compound & symmetry & system & observed & functional & remark & cell volume per atom [Å³ per atom] \\
\hline
O5 Ru1 W1 & I4mm & at 6 GPa & - & PBE & - & 16 \\
YScAl2N4 & Cmmm & at 16 GPa & - & PET-MAD-S 1.6 (machine-learned potential) & - & 10 \\
C1 Ge2 Si1 & P-6m2 & at 0.5 GPa & - & r2SCAN+D3(BJ) & - & 21 \\
C1 P1 Ti1 W1 & P-6m2 & uniaxial [0001] strain of +0.5% & - & PBEsol & - & 12 \\
C3 Si3 Sn2 Ti2 & R3m & - & - & r2SCAN & - & 16 \\
Nb1 O5 Ta1 & Pm & biaxial ε_∥ = +1.5%, (001) plane & - & MACE-MPA-0 (machine-learned potential) & - & 15 \\
cubic AgTaO3 & - & - & AgTaO3 (R3c): volume 12.10 Å³/atom (diffraction) & PBEsol & - & 12 \\
Ni2 Pd1 Pt1 Si4 & Pm & - & - & PET-OMat-S (machine-learned potential) & - & 14 \\
KGeAsCl2 & P-6m2 & - & - & LAK & - & 29 \\
Hf1 Ni1 Si2 & P4/mmm & - & - & PBEsol & - & 14 \\
B2 Ir2 Zn1 & I4/mmm & - & volume 11.08 Å³/atom (diffraction) & PBE & - & 11 \\
Nb2 S3 Te1 & P3m1 & - & - & r2SCAN+rVV10 & - & 21 \\
Ge1 Hf1 O4 & Cmmm & - & Ge1 Hf1 O4 (I41/a): volume 10.34 Å³/atom (diffraction) & SevenNet-0 (machine-learned potential) & - & 11 \\
Ba2FeTaO6 & P4/mmm & - & - & LDA & - & 13 \\
tetragonal BaTiO3 & P4mm & biaxial ε_∥ = +0.5%, (100) plane & unstrained BaTiO3 (P4mm): volume 12.86 Å³/atom (diffraction) & r2SCAN & - & 13 \\
Ag3 Ni3 Sn2 & Pm & - & - & LDA & - & 15 \\
Ga1 N1 & - & biaxial ε_∥ = +1%, (0001) plane & unstrained Ga1 N1 (P63mc): volume 11.52 Å³/atom (diffraction) & Stillinger-Weber (force field) & - & 12 \\
N1 Ni4 & R-3m & - & - & PBE & - & 10 \\
Al2 Co1 Ni2 Ti1 & Amm2 & - & - & EAM (force field) & doubtful: it relaxed to a cell whose proportions differ from the given one's by over 8% & 14 \\
YSc2AlN4 & Cm & +1.5% biaxial strain in the (100) plane & - & PET-OMAD-S (machine-learned potential) & - & 12 \\
K2TaCl6 & Fm-3m & - & volume 27.72 Å³/atom (293 K, diffraction) & PBE & - & 27 \\
Co6 Ge6 Zr1 & P6/mmm & biaxial ε_∥ = -0.8%, (11-20) plane & unstrained Co6 Ge6 Zr1 (P6/mmm): volume 13.32 Å³/atom (diffraction) & WC & - & 13 \\
Na2Sb4O11 & R-3c & - & - & r2SCAN & - & 12 \\
Co2 In9 K1 & P6/mmm & - & volume 23.63 Å³/atom (293 K, diffraction) & PBEsol & - & 23 \\
Cd1 Ga4 O8 Zn1 & F-43m & - & - & SCAN & - & 11 \\
Co6 Si2 Ti1 & P-6 & at 9 GPa & - & PET-OMat-S (machine-learned potential) & - & 11 \\
zinc-blende BeSe & F-43m & -2% uniaxial strain along [110] & - & PET-OMAD-S (machine-learned potential) & - & 17 \\
Sr2HfZrO6 & P4/mcc & - & - & PBE & - & 14 \\
Li3 O4 Sb1 & P-43m & - & Li3 O4 Sb1 (P2/c): volume 9.49 Å³/atom (293 K, diffraction) & MACE-MPA-0+D3(BJ) (machine-learned potential) & - & 19 \\
Mo2 O12 Te1 W1 & P4 & biaxial ε_∥ = -0.75%, (100) plane & - & PET-OMat-S (machine-learned potential) & - & 14 \\
K2NiF4-type Ca2GeO4 & I4/mmm & at 5 GPa & Ca2GeO4 (Pnma) at ambient pressure: volume 14.46 Å³/atom (295 K, diffraction) & r2SCAN & - & 11 \\
Ge1 Mo1 Ti1 & P3m1 & - & - & TPSS & - & 16 \\